Simulation summary

* CoFe₅Ni₂Pd₂ (P4/mmm), (001) biaxial strain, ε = +1%: PET-OMat-S (machine-learned potential) E(ε) − E(0) 0.983 meV/atom, average in-plane normal stress (+ tensile, − compressive) 1.320 GPa
* C₄H₁₀O (P1), at 6 gigapascals: HSE06+D3(BJ) lowest zone-center optical phonon frequency (negative if imaginary) 105.1 1/cm
* Ti3PbO (Pm-3m): r2SCAN+rVV10 average DOS within approximately ±0.2 eV of the Fermi level 0.694 states/eV per atom, near-EF spin polarization -2.66 %, maximum local spin moment 0.845 μB
* Ge₂PbS₃ (P-3m1): LAK electron band mass 0.18 m_e
* AgCo₃Cu₂ (P3m1): PBEsol+SOC net magnetization 0.80 μ_B/atom
* Ba2HfGeO6 (P4/mmm), +1% uniaxial strain along [100]: PBEsol calculated VBM–CBM gap 1.68 eV
* Ga₄Mn₃PdY₂ (P-4m2): r2SCAN+rVV10 net magnetization 1.14 μ_B/atom
* F₃Gd (P6₃/m): HSE06 net magnetization 1.75 μ_B/atom [experiment: F3Gd (Pnma): saturation moment per atom = 1.75 μB (powder, 2 K, VSM magnetometry)]
* Cu₃Pd₄Sn₂ (C2/m): HSE06 average DOS within approximately ±0.2 eV of the Fermi level 0.214 states/eV per atom
* La4CoBi2 (Cmmm): HSE12 calculated VBM–CBM gap 0.00 eV
* C22H12Se4 (P-1): DD-RSH-CAM calculated VBM–CBM gap 2.98 eV
* MoO₁₂Te₃ (Pmmm): MACE-MPA-0 (machine-learned potential) lowest zone-center optical phonon frequency (negative if imaginary) -213.1 1/cm
* AsN₅Sc₆ (P31m), (0001) biaxial strain, ε = +1%: LDA (remark: doubtful: it relaxed to a cell whose proportions differ from the given one's by over 8%) calculated VBM–CBM gap 1.46 eV
* Ba2Y2Si2O (I4/mmm): PBEsol cell volume per atom 26.3 Å^3/atom
* Al₅Ga₃Rh₈ (R3): LDA (remark: doubtful: it includes the strain energy of another functional's geometry) formation energy per atom -0.83 eV/atom
* Hg₃N₄W (I-42m), ε_[001] = +2%, uniaxial: LDA average DOS within approximately ±0.2 eV of the Fermi level 0.104 states/eV per atom
* Nb₆PbS₁₆ (Amm2): SevenNet-l3i5 (machine-learned potential) formation energy per atom -0.64 eV/atom
* B₆NbZr₂ (R-3m): r2SCAN average DOS within approximately ±0.2 eV of the Fermi level 0.198 states/eV per atom
* MnO₈Sc₂Te (Cmmm), AFM, alternating (001) planes: TPSSh maximum local spin moment 2.856 μB, median ħω of optical transitions 7.352 eV
* D022 Al₃Ti: PBEsol lowest zone-center optical phonon frequency (negative if imaginary) 202.9 1/cm
* MoNb₂O₈ (Cmm2): SCAN (remark: doubtful: it includes the strain energy of another functional's geometry) formation energy per atom -2.64 eV/atom
* Cr₂V₂W (R-3m): LDA average DOS within approximately ±0.2 eV of the Fermi level 0.597 states/eV per atom
* AgAlCd₂Se₄ (I-42m): PBEsol elastic tensor component C13 49.86 GPa, elastic tensor component C33 67.11 GPa, elastic tensor component C44 23.16 GPa, VRH Poisson's ratio 0.366, longitudinal wave speed cL in a polycrystal 3.833 km/s, polycrystalline shear wave velocity 1.764 km/s
* HfS₄Se₄Sn₃ (Pm): r2SCAN+rVV10 formation energy per atom -0.77 eV/atom
* AgSeTl (P4/nmm): rev-vdW-DF2 (remark: without LO-TO splitting) highest optical phonon frequency at Γ 138 1/cm
* BaSn (Cmcm): TPSS (remark: doubtful: it includes the strain energy of another functional's geometry) formation energy per atom -0.79 eV/atom
* Pb₅Se₄Te (I4/mmm): HSEsol calculated min. direct gap 0.577 eV
* AuGaNiSc (P6₃mc): PET-OMat-S (machine-learned potential) (remark: without LO-TO splitting) highest optical phonon frequency at Γ 223 1/cm
* Ag₃CuSe₂ (R-3m): r2SCAN formation energy per atom 0.01 eV/atom
* Au₂Ca₄O (P2₁/m): MACE-MPA-0 (machine-learned potential) B0 34 GPa
* CrFe₃Se₄ (P-43m): OFR2 (remark: doubtful) average DOS within approximately ±0.2 eV of the Fermi level 0.937 states/eV per atom, near-EF spin polarization -95.39 %, maximum local spin moment 3.045 μB
* AgAsPdSbSr (P4/nmm): MS-B86bl cell volume per atom 23.0 Å^3/atom